First-principles data

crystal & space group & case & functional & cell volume per atom [Å3/atom] & experiment \\
\hline
CaN2Cl2 & C2/m & +2.4% biaxial strain in the (001) plane & r2SCAN+D3(BJ) & 26.3 & - \\
WNi4 & I4/m & - & DFT-LDA & 11.0 & volume 11.67 Å³/atom (diffraction) \\
zinc-blende HgSe & F-43m & -1% uniaxial strain along [111] & PBEsol+D3(BJ) & 28.1 & unstrained HgSe (F-43m): volume 27.98 Å³/atom (diffraction) \\
ordered In0.5Al0.5As0.75P0.25 & Pmm2 & - & r2SCAN meta-GGA & 24.8 & - \\
L10 VIr & P4/mmm & - & AM05 & 13.4 & volume 13.79 Å³/atom (diffraction) \\
BeCdSe2 & Pmc2_1 & - & r2SCAN meta-GGA & 22.4 & - \\
AlBN2 & P3m1 & - & PBEsol+D3 & 8.2 & - \\
ordered In0.4Ga0.2Al0.4P & I-4m2 & - & DFT (PBEsol) & 22.2 & - \\